Formula	Space group	Case	Method	Remark	Result	expt.
molybdenum ditelluride	-	2D form, uniaxial strain of +1.5% in the sheet plane, transverse to the shortest primitive vector, no Poisson relaxation	PW91	doubtful	near-Fermi-level density of states (DOS, window half-width ≈ 0.2 eV) 0.240 states/eV per atom	-
sodium indium tungstate	P2	-	HSE06	-	calculated direct gap E_g,dir 4.511 eV	-
ordered CoSi₀.₅Ge₀.₅	P4/mmm	-1% [110] uniaxial strain	PBEsol	-	volume per atom 11.3 Å³/atom	-
fcc metallic lead	-	pressurized to 1 GPa	MEAM (force field)	-	volume per atom 29.7 Å³/atom	Pb (Fm-3m) at ambient pressure: volume 30.33 Å³/atom (diffraction)
CrVTe4	P2/m	-	LDA	doubtful: it includes the strain energy of another functional's geometry	ΔH_f -0.13 eV/atom	-
NbMo	Pm3̄m	-	PW91	-	near-Fermi-level density of states (DOS, window half-width ≈ 0.2 eV) 0.587 states/eV per atom; mean carrier speed at the Fermi energy 8.386 10⁵ m/s; energy relative to the R3̄m phase -373.1 meV atom⁻¹	-
Sn₃ICl₅	-	2D form	RPBE	doubtful	electron affinity 3.91 eV	-
TiS2	-	sheet	PET-OMat-S (machine-learned potential)	without LO-TO splitting	top zone-centre optical mode 372 cm⁻¹	-
BaPbTi₂O₆	P4/mmm	biaxially strained by +2% in the (110) plane	PBE	-	(110) out-of-plane strain -1.233 %	-
Sn2BiNbO6	-	sheet	BLYP	-	electron affinity 2.50 eV	-
ordered Ge₀.₂₅Si₀.₇₅O₂	Cmmm	-	PET-OMAD-S (machine-learned potential)	-	volume per atom 8.2 Å³/atom	-
cadmium orthosilicate	I4/mmm	-	PBE	-	volume per atom 10.9 Å³/atom	-
LuInSi₂O₇	C2	-	HSEsol	-	calculated direct gap E_g,dir 5.040 eV	-
ZnSn₅Se₆	Cmm2	-	r2SCAN	-	volume per atom 28.0 Å³/atom	-
Ti2Nb2MoC5	R-3m	-	MACE-MPA-0 (machine-learned potential)	-	isotropic shear modulus μ (Hill approximation) 178.0 GPa; E_Hill 446.4 GPa; C11 521.8 GPa; C12 166.6 GPa; C13 213.4 GPa; C33 490.6 GPa	-
gamma-C2S	-	-	PBEsol	-	maximum distance from Si to its first-shell neighbors 1.666 Å	-